DFT results

MoCrAl [I4mm], (110) surface, 4.3 Å film by DFT-PBE (remark: doubtful: it includes the strain energy of another functional's geometry) → surface energy 2.1 J/m^2
Li2AuGa [F-43m] by DFT-PBEsol → E_form -0.5 eV/atom
SbVO4 [I-4m2] by DFT-PBEsol (remark: not the ground state) → net spin moment 0.3 μB per atom
VSn2S6 [C2/m], ultrathin sheet, 2 monolayers by PBE+D3(BJ) → net spin moment 0.1 μB per atom
HgZnSeTe [P3m1] by HSE06+D3(BJ) → calculated direct band gap 0.608 eV
ordered NbBr3.5Cl0.5 [Cm] by r2SCAN+D3(BJ)-ATM → CBM effective mass 1.94 m₀
NaAgSc2Te4 [P4/mmm], I on the Te site (next to 2 Ag and 4 Sc), 1 of 16 replaced by PET-OMat-S (machine-learned potential) → substitution energy E_sub 0.3 eV
Ta2NbGe6 [C222] by DFT (LDA) → density of states within about 0.4 eV of the Fermi energy 0.337 states/eV per atom
BN [P-6m2], ultrathin sheet, 4 monolayers by DFT (LDA) (remark: doubtful) → ionisation energy 6.2 eV
ordered W0.5Mo0.5S1.5Te0.5 [P3m1], Se on the S site (site 5 of 6), 1 of 18 replaced by optB88-vdW (remark: doubtful: it includes the strain energy of another functional's geometry) → substitution energy E_sub 0.5 eV
ordered In0.5Ga0.5S0.5Se0.5 [R3m] by HSE06@PBE → calculated energy band gap 1.3 eV
Hf4WC5 [R-3m] by DFT-PBE → density of states within about 0.4 eV of the Fermi energy 0.204 states/eV per atom
Ga3P2Sb [P3m1], (11-20) surface, 4.0 Å film by DFT (LDA) → ionisation energy 5.5 eV
ordered Al0.5In0.5P [P-4m2] by GFN1-xTB (tight binding) → bulk modulus 70 GPa
CdGa2Se4 [C2], Si on the Ga site (site 2 of 2), 25% Si doping, +1.5% biaxial strain in the (110) plane by DFT-PBE → cell parameter a 8.262 angstrom, unit cell dimension b 11.14 angstrom, cell parameter along the c axis 5.910 angstrom, doped-site bond distance d_avg, averaged over the 4 nearest neighbours 2.387 angstrom, relative change in volume per atom 0.421 %
BiSbS3 [C2/m], ultrathin sheet, 1L by DFT (LDA) → calculated energy band gap 0.9 eV
Hf2CN (10-10) [P-3m1], 5.4 Å thin film by DFT (LDA) → workfunction 3.7 eV
Bi2InSbTe6, ultrathin sheet by PBEsol+D3(BJ) → calculated largest energy gap near the Fermi level 0.551 eV, calculated ε(lowest unoccupied) − ε(highest occupied) 0.551 eV
ordered Mg0.25Cd0.25Zn0.5O (010) [Amm2], 12.0 Å thin film by PBE+D3(BJ) → workfunction 5.4 eV
1T-HfSe2 [P-3m1], sheet, 1 layer by LDA+SOC → ionisation energy 5.5 eV
ZnSiN2 [P3m1], neutral Si vacancy, 36-atom supercell, elemental reference states by DFT-PBE → E_form 3.7 eV
ZrW2 [Fd-3m], neutral W vacancy, 24-atom cell, W-rich by DFT-PBEsol → E_form 4.2 eV
orthorhombic MgSiN2 [Pna21], (010) surface, 12.9 Å film by DFT-r2SCAN → calculated direct band gap 3.772 eV; vs expt.: MgSiN2 (Pna21): smallest direct gap 6.35 eV (film, optical transmittance)
RhCo (11-20) [R-3m], 4.0 Å thin film by DFT-PBE → net spin moment 1.4 μB per atom